crystal	space group	system	theory	remark	atomic volume [A^3/atom]	observed
CuSn3	P4/mmm	-	SevenNet-l3i5 (machine-learned potential)	doubtful: it relaxed to a cell whose proportions differ from the given one's by over 8%	23.7	-
PbS (lead sulphide)	P63/mmc	-	r2SCAN+SOC	-	26.7	PbS (Fm-3m): volume 25.86 Å³/atom (120 K, diffraction)
body-centered cubic molybdenum	-	-	r²SCAN	-	15.7	volume 15.58 Å³/atom (diffraction)
Y2C	R-3m	-1% biaxial strain in the (0001) plane	PET-MAD-S 1.6 (machine-learned potential)	-	23.1	unstrained Y2C (R-3m): volume 22.71 Å³/atom (diffraction)
Hf2Au	I4/mmm	-	r²SCAN	-	20.3	volume 20.19 Å³/atom (diffraction)
K (elemental potassium)	Fm-3m	-	GGA-PBEsol	-	71.1	K (Im-3m): volume 71.77 Å³/atom (66 K, diffraction)
inverse perovskite La3InN	-	-	GGA-PBE	-	27.2	volume 26.96 Å³/atom (diffraction)
hexagonal-diamond germanium	P63/mmc	P = 6 GPa	Tersoff (force field)	-	21.1	Ge (Fd-3m) at ambient pressure: volume 22.63 Å³/atom (298 K, diffraction)
TiSi3C4	P-4m2	+2% biaxial strain in the (001) plane	GFN1-xTB (tight binding)	-	11.5	-
ZB gallium monoarsenide	-	(001)-plane biaxial strain: +1.2%	GFN1-xTB (tight binding)	-	24.4	unstrained GaAs (F-43m): volume 22.59 Å³/atom (diffraction)
NbRuAgAl	I-4m2	-	GGA-PBE	-	16.0	-
Si5Sn	R32	-	GGA-PBEsol	-	17.3	-
Au (gold)	Fm-3m	-	PBE+D3	-	17.2	volume 16.88 Å³/atom (293 K, diffraction)
BeZnS2	P3m1	under uniaxial strain of -1% in the [0001] direction	LDA	-	16.1	-
gamma-copper monobromide	F-43m	P = 1.5 GPa	r²SCAN	-	22.3	CuBr (F-43m) at ambient pressure: volume 23.03 Å³/atom (diffraction)
cubic cadmium(II) telluride	-	-	GGA-PBE	-	36.8	volume 34.01 Å³/atom (diffraction)
ZnAlInSe4	I-4	-	GGA-PBEsol	-	24.9	-
wurtzite carborundum	-	-	optB88-vdW	-	10.5	volume 10.34 Å³/atom (diffraction)
AgTi	I41/amd	-	MACE-MPA-0 (machine-learned potential)	-	17.4	AgTi (P4/mmm): volume 17.17 Å³/atom (diffraction)
ordered Ga0.5Al0.5N	R-3m	-	LAK	-	8.9	-
TiMo2Al	P4/mmm	-	r²SCAN	-	15.7	-
TiP-type zirconium monoarsenide	-	(0001)-plane biaxial strain: +3.6%	MACE-MPA-0 (machine-learned potential)	-	21.4	unstrained ZrAs (P63/mmc): volume 20.16 Å³/atom (diffraction)
TiTaW2	P4/mmm	-	EAM (force field)	-	16.7	-
delafossite copper(I) aluminate	R-3m	(0001)-plane biaxial strain: -2%	PET-OMat-S (machine-learned potential)	-	9.9	unstrained CuAlO2 (R-3m): volume 10.04 Å³/atom (diffraction)
rock-salt TaC	Fm-3m	at 10 GPa	PET-OMAD-S (machine-learned potential)	-	10.6	TaC (Fm-3m) at ambient pressure: volume 11.04 Å³/atom (diffraction)
NaAu2	P6/mmm	-	r²SCAN	-	19.0	NaAu2 (Fd-3m): volume 20.16 Å³/atom (diffraction)
LaAlGe (lanthanum aluminum germanide)	I41md	P = 0.5 GPa	r²SCAN	-	23.4	LaAlGe (I41md) at ambient pressure: volume 23.23 Å³/atom (diffraction)
zinc-blende ZnSe	F-43m	-	LDA	-	21.6	volume 22.55 Å³/atom (diffraction)
B3 zinc monoxide	-	under uniaxial strain of +2.4% in the [110] direction	GGA-PBE	-	12.5	unstrained ZnO (P63mc): volume 11.90 Å³/atom (293 K, diffraction)
LaYRu4Si4	Cmmm	-	PET-OMAD-S (machine-learned potential)	-	16.8	-
cubic BAs	F-43m	-	GGA-PBEsol	-	13.6	volume 13.63 Å³/atom (diffraction)
zinc blende ZnS	F-43m	under uniaxial strain of +0.75% in the [111] direction	Stillinger-Weber (force field)	-	19.8	unstrained ZnS (F-43m): volume 19.84 Å³/atom (diffraction)